DFT results

PET-OMat-S (machine-learned potential) run on SrPd4Bi2 in I4/mcm finished: elastic constant C44 = 13.99 GPa, Poisson's ratio (Hill average) = 0.421
HSE run on Y3GaCu4O8 in C2/m finished: calculated band gap = 2.72 eV
HSE run on Ag2CrBr6 in R-3, nanosheet, 1-layer-thick film finished: largest spin moment on one atom = 3.068 μB
GGA-PBEsol run on SrPdMnGe2 in I-4m2, (100) face, 8.5-Å-thick slab finished: surface energy = 1.23 J/m²
HSEsol run on monoclinic wolframite-type CuWO4 in P2/c, (010) surface, 5.5 Å film (remark: not the ground state) finished: electron affinity = 5.69 eV
HISS run on WMo4Al in P-1 finished: volume = 15.2 Å³ per atom
optB88-vdW run on Y2SiS in I41/amd, (001) surface, 11.3 Å film (remark: doubtful: it includes the strain energy of another functional's geometry) finished: surface energy = 0.94 J/m²
GGA-PBEsol run on V3Se4 in C2/m, (010) face, 6.7-Å-thick slab (remark: not the ground state; doubtful) finished: surface energy = 0.99 J/m²
Stillinger-Weber (force field) run on Cd4Zn6SeS3Te6 in Cm finished: volume = 27.1 Å³ per atom
PBEsol+SOC run on MgPrNi4 in F-43m finished: density of states within about 0.4 eV of the Fermi level = 1.709 states/eV per atom, largest spin moment on one atom = 1.579 μB, largest orbital moment on one atom, in size = 1.403 μB
PET-OMat-S (machine-learned potential) run on Mn3P in Cmcm (remark: not the ground state) finished: volume = 11.5 Å³ per atom [measured: Mn3P (I-4): volume 12.13 Å³/atom (diffraction)]
r²SCAN run on BaIrRhB2 in I-4m2, (100) face, 3.9-Å-thick slab finished: mean distance to the nearest neighbour = 2.232 Å, distance between the film's outermost nuclei = 2.463 Å, shortest distance between two atoms = 1.976 Å